- Sc2IrGa8 (P4/mmm): r2SCAN+rVV10 volume per atom 16.8 Å^3/atom
- orthorhombic Sb2Se3 (Pnma): r2SCAN+rVV10 volume per atom 27.8 Å^3/atom [experiment: volume 27.09 Å³/atom (diffraction)]
- Li4Ag4Cd3 (Immm): r²SCAN volume per atom 17.3 Å^3/atom
- Mg3Ag2 (I4/mmm): r²SCAN volume per atom 18.7 Å^3/atom